Simulation summary

With DFT (PBE), we obtain for BiClLiSb [R3m, No. 160] (at 1 GPa) a lattice constant a of 4.105 angstrom, a cell parameter along the c axis of 26.36 angstrom, a density ρ of 4.832 g/cc, an average nearest-neighbor distance of 2.655 angstrom and a ⟨d⟩ from the Li site to its 4 NNs of 2.558 angstrom.

With DFT (r2SCAN), we obtain for Mo<sub>3</sub>NbW<sub>2</sub> [C2/m, No. 12] (+0.8% biaxial strain in the (010) plane) a lattice constant a of 9.599 angstrom, a unit-cell parameter b of 4.477 angstrom, a cell parameter along the c axis of 5.545 angstrom, a density ρ of 12.76 g/cc, an average nearest-neighbor distance of 2.747 angstrom and a distance from tungsten to the closest atom in its first coordination shell of 2.734 angstrom.

With DFT (PBEsol), we obtain for CGe<sub>2</sub>O<sub>6</sub> [C2, No. 5] (+1.6% biaxial strain in the (001) plane) a lattice constant a of 7.813 angstrom, a unit-cell parameter b of 5.019 angstrom, a cell parameter along the c axis of 5.210 angstrom, a density ρ of 4.117 g/cc, an average nearest-neighbor distance of 1.549 angstrom and a distance from carbon to the closest atom in its first coordination shell of 1.397 angstrom.

With PBE+U, we obtain for Ba<sub>4</sub>Mn<sub>5</sub>O<sub>15</sub>Sr [P4/mmm, No. 123] a lattice constant a of 3.932 angstrom and a cell parameter along the c axis of 20.44 angstrom.

With DFT (PBE), we obtain for Cl<sub>5</sub>K<sub>4</sub>Na [I4/m, No. 87] (at 4 GPa) a lattice constant a of 9.348 angstrom, a cell parameter along the c axis of 5.951 angstrom, a density ρ of 2.277 g/cc, an average nearest-neighbor distance of 2.860 angstrom and a minimum distance from Na to any other atom of 2.779 angstrom.

Calculations on HfO<sub>4</sub>Zr [P-4m2, No. 115] (at 3 GPa) with DFT (PBE) yield a lattice constant a of 3.590 angstrom, a cell parameter along the c axis of 5.208 angstrom, a density ρ of 8.253 g/cc, an average nearest-neighbor distance of 2.071 angstrom, a distance from zirconium to the closest atom in its first coordination shell of 2.076 angstrom and a maximum first-shell bond length around zirconium of 2.076 angstrom.

With DFT (r2SCAN), we obtain for Ti3C2Ge [P63/mmc] (at 1.5 GPa) a lattice constant a of 3.082 angstrom, a cell parameter along the c axis of 17.77 angstrom, a density ρ of 5.461 g/cc, an average nearest-neighbor distance of 2.210 angstrom, a distance from germanium to the closest atom in its first coordination shell of 2.737 angstrom and a maximum first-shell bond length around germanium of 3.082 angstrom. Experimentally, Ti3C2Ge (312 MAX phase, P63/mmc) at ambient pressure has a density of 5.6 g/cm³. Experimentally, Ti3C2Ge (P63/mmc) at ambient pressure has a = 3.07, c = 17.76 Å.

With DFT (r2SCAN), we obtain for NbSi<sub>6</sub>Ta<sub>2</sub> [C222, No. 21] (-2% biaxial strain in the (001) plane) a lattice constant a of 4.690 angstrom, a unit-cell parameter b of 8.123 angstrom, a cell parameter along the c axis of 6.610 angstrom, a density ρ of 8.220 g/cc, an average nearest-neighbor distance of 2.569 angstrom and a distance from silicon to the closest atom in its first coordination shell of 2.553 angstrom.

With DFT (PBE), we obtain for As<sub>7</sub>Hf<sub>5</sub>Ni<sub>9</sub> [Amm2, No. 38] a lattice constant a of 3.832 angstrom, a unit-cell parameter b of 25.35 angstrom and a cell parameter along the c axis of 6.351 angstrom.

Calculations on S<sub>4</sub>Se<sub>4</sub>Sn<sub>3</sub>Ti [Cm, No. 8] with DFT (r2SCAN) yield a lattice constant a of 12.64 angstrom, a unit-cell parameter b of 7.569 angstrom, a cell parameter along the c axis of 7.395 angstrom, a density ρ of 4.744 g/cc, an average nearest-neighbor distance of 2.552 angstrom and a conventional unit cell angle β of 123.0 deg.

Calculations on Sn2S3Se [P3m1] (at 1.5 GPa) with r2SCAN+D3(BJ) yield a lattice constant a of 3.597 angstrom, a cell parameter along the c axis of 12.05 angstrom, a density ρ of 5.072 g/cc, an average nearest-neighbor distance of 2.629 angstrom and a ⟨d⟩ from the Sn site to its 6 NNs of 2.638 angstrom.

Calculations on BaSr2Nb3O9 [P4/mmm] (-1.5% biaxial strain in the (001) plane) with DFT (PBEsol) yield a lattice constant a of 3.979 angstrom, a cell parameter along the c axis of 12.23 angstrom, a density ρ of 6.303 g/cc, an average nearest-neighbor distance of 2.163 angstrom, a distance from strontium to the closest atom in its first coordination shell of 2.807 angstrom and a maximum first-shell bond length around strontium of 2.841 angstrom.

Calculations on Al<sub>2</sub>Mo [I4<sub>1</sub>/amd, No. 141] (at 4 GPa) with DFT (PBE) yield a lattice constant a of 3.864 angstrom, a cell parameter along the c axis of 23.87 angstrom, a density ρ of 5.588 g/cc and an average nearest-neighbor distance of 2.624 angstrom.

Calculations on CoTe<sub>2</sub>Zn [P-3m1, No. 164] (+0.75% uniaxial strain along [11-20]) with DFT (PBEsol) yield a lattice constant a of 4.201 angstrom, a cell parameter along the c axis of 5.121 angstrom, a density ρ of 8.010 g/cc, an average nearest-neighbor distance of 2.609 angstrom, a distance from tellurium to the closest atom in its first coordination shell of 2.657 angstrom and a maximum first-shell bond length around tellurium of 2.837 angstrom.

Calculations on S<sub>3</sub>Sb<sub>4</sub>Se<sub>3</sub> [P2<sub>1</sub>/m, No. 11] with r2SCAN+D3(BJ) yield a lattice constant a of 11.36 angstrom, a unit-cell parameter b of 3.911 angstrom, a cell parameter along the c axis of 11.75 angstrom, a density ρ of 5.221 g/cc, an average nearest-neighbor distance of 2.564 angstrom and a conventional unit cell angle β of 90.78 deg.

With DFT (PBEsol), we obtain for YSc2InN4 [Pmmm] a lattice constant a of 3.276 angstrom, a unit-cell parameter b of 4.671 angstrom, a cell parameter along the c axis of 6.467 angstrom, a density ρ of 5.866 g/cc, an average nearest-neighbor distance of 2.293 angstrom and a distance from nitrogen to the closest atom in its first coordination shell of 2.278 angstrom.

With DFT (PBEsol), we obtain for GeIrPd [P6<sub>3</sub>/mmc, No. 194] (at 8 GPa) a lattice constant a of 4.189 angstrom, a cell parameter along the c axis of 5.473 angstrom, a density ρ of 14.83 g/cc, an average nearest-neighbor distance of 2.524 angstrom, a distance from palladium to the closest atom in its first coordination shell of 2.418 angstrom and a maximum first-shell bond length around palladium of 2.418 angstrom.

Calculations on TiW [Pm-3m, No. 221] (-1.2% uniaxial strain along [111]) with DFT (PBE) yield a lattice constant a of 3.175 angstrom, a density ρ of 12.02 g/cc, an average nearest-neighbor distance of 2.719 angstrom, a distance from tungsten to the closest atom in its first coordination shell of 2.719 angstrom, a maximum first-shell bond length around tungsten of 2.760 angstrom and an average transverse strain of 0.456 %.

Calculations on Ba<sub>3</sub>I<sub>4</sub>O<sub>2</sub>Sr [Cm, No. 8] with DFT (PBE) yield a lattice constant a of 15.58 angstrom, a unit-cell parameter b of 6.816 angstrom, a cell parameter along the c axis of 7.788 angstrom, a density ρ of 4.711 g/cc, an average nearest-neighbor distance of 2.897 angstrom and a conventional unit cell angle β of 117.6 deg.

Calculations on NbO<sub>6</sub>RuSr<sub>2</sub> [C2/m, No. 12] (+1% uniaxial strain along [010]) with DFT (PBEsol) yield a lattice constant a of 9.657 angstrom, a unit-cell parameter b of 5.635 angstrom, a cell parameter along the c axis of 5.588 angstrom, a density ρ of 6.226 g/cc, an average nearest-neighbor distance of 2.100 angstrom and a distance from niobium to the closest atom in its first coordination shell of 1.972 angstrom.

Calculations on LaNdO<sub>3</sub> [P3m1, No. 156] with DFT (LDA) yield a lattice constant a of 3.805 angstrom, a cell parameter along the c axis of 5.924 angstrom, a density ρ of 7.404 g/cc, an average nearest-neighbor distance of 2.346 angstrom, a distance from oxygen to the closest atom in its first coordination shell of 2.265 angstrom and a maximum first-shell bond length around oxygen of 3.062 angstrom.

With DFT (PBE), we obtain for Au<sub>4</sub>Ru [R-3m, No. 166] (+1.5% biaxial strain in the (0001) plane) a lattice constant a of 2.916 angstrom, a cell parameter along the c axis of 35.32 angstrom, a density ρ of 17.03 g/cc, an average nearest-neighbor distance of 2.851 angstrom, a distance from gold to the closest atom in its first coordination shell of 2.808 angstrom and a maximum first-shell bond length around gold of 2.965 angstrom.

Calculations on CuNi<sub>3</sub> [I4/mmm, No. 139] (at 6 GPa) with DFT (PBEsol) yield a lattice constant a of 3.460 angstrom, a cell parameter along the c axis of 6.889 angstrom, a density ρ of 9.650 g/cc and an average nearest-neighbor distance of 2.441 angstrom.

With DFT (r2SCAN), we obtain for ScPb2TaO6 [P4/mmm] (started as P4/mmm) a lattice constant a of 4.056 angstrom, a cell parameter along the c axis of 8.197 angstrom, a density ρ of 9.065 g/cc, an average nearest-neighbor distance of 2.145 angstrom and a minimum distance from Pb to any other atom of 2.713 angstrom.

Calculations on CoNiSi<sub>2</sub> [Pmc2<sub>1</sub>, No. 26] (-2.4% biaxial strain in the (001) plane) with DFT (PBEsol) yield a lattice constant a of 3.032 angstrom, a unit-cell parameter b of 5.612 angstrom, a cell parameter along the c axis of 5.315 angstrom, a density ρ of 6.380 g/cc, an average nearest-neighbor distance of 2.248 angstrom and a distance from nickel to the closest atom in its first coordination shell of 2.270 angstrom.

Calculations on manganese telluride [P6<sub>3</sub>/mmc, No. 194] with DFT (PBEsol) yield a lattice constant a of 3.988 angstrom, a cell parameter along the c axis of 6.240 angstrom, a density ρ of 7.054 g/cc, an average nearest-neighbor distance of 2.781 angstrom, a distance from manganese to the closest atom in its first coordination shell of 2.781 angstrom and a maximum first-shell bond length around manganese of 3.120 angstrom. Experiment gives it a = 4.12, c = 6.69 Å (NiAs type) and a density of 6 g/cm³ (hexagonal, 298 K).

With DFT (PBE), we obtain for Cu<sub>2</sub>NiO<sub>4</sub> [Imma, No. 74] a lattice constant a of 5.661 angstrom, a unit-cell parameter b of 5.725 angstrom, a cell parameter along the c axis of 8.784 angstrom, a density ρ of 5.827 g/cc, an average nearest-neighbor distance of 1.930 angstrom and a distance from oxygen to the closest atom in its first coordination shell of 1.919 angstrom.

With DFT (r2SCAN), we obtain for FeSi-type AlPt a lattice constant a of 4.878 angstrom, a density ρ of 12.71 g/cc, an average nearest-neighbor distance of 2.604 angstrom and a minimum distance from Pt to any other atom of 2.604 angstrom. In the lab, it shows a = 4.855 Å (B20) and a density of 12.8 g/cm³ (X-ray).

With DFT (r2SCAN), we obtain for HfSi<sub>4</sub>Ti<sub>2</sub>Zr [Pmmm, No. 47] (at 12 GPa) a lattice constant a of 3.689 angstrom, a unit-cell parameter b of 4.211 angstrom, a cell parameter along the c axis of 7.622 angstrom, a density ρ of 6.701 g/cc, an average nearest-neighbor distance of 2.647 angstrom and a distance from hafnium to the closest atom in its first coordination shell of 2.643 angstrom.

Calculations on cubic LaNiO<sub>3</sub> (at 3 GPa) with DFT (PBEsol) yield a lattice constant a of 3.767 angstrom, a density ρ of 7.631 g/cc, an average nearest-neighbor distance of 2.039 angstrom and a ⟨d⟩ from the Ni site to its 6 NNs of 1.883 angstrom. In experiments on LaNiO3 (rhombohedral, R-3c) at ambient pressure, the density is 7.219 g/cm³.

With DFT (PBE), we obtain for paraelectric LiNbO3 [R-3c] a lattice constant a of 5.223 angstrom, a cell parameter along the c axis of 13.79 angstrom, a density ρ of 4.523 g/cc, an average nearest-neighbor distance of 1.989 angstrom and a minimum distance from Nb to any other atom of 1.996 angstrom. Measurements on LiNbO3 (R-3c) find a = 5.138, c = 13.499 Å (diffraction). Measurements on LiNbO3 (trigonal, R3c) find a density of 4655 kg/m³ (298 K).

With DFT (PBE), we obtain for SnSiO4 [C2] (+1.5% biaxial strain in the (100) plane) a lattice constant a of 9.076 angstrom, a unit-cell parameter b of 5.350 angstrom, a cell parameter along the c axis of 9.315 angstrom, a density ρ of 3.096 g/cc, an average nearest-neighbor distance of 1.768 angstrom and a distance from oxygen to the closest atom in its first coordination shell of 1.625 angstrom.